Computed values

DFT (PBE) run on monoclinic VNb2TaO8 (vanadium niobium tantalum oxide) (P2/m), -1.5% biaxial strain in the (100) plane finished: electron spin polarization in an energy window around E_F = 34.47 %
DFT (r2SCAN) run on pyrochlore La2Ti2O7 (Fd-3m) finished: volume = 12.9 Å3/atom; vs lab value: La2Ti2O7 (P21): volume 12.65 Å³/atom (diffraction)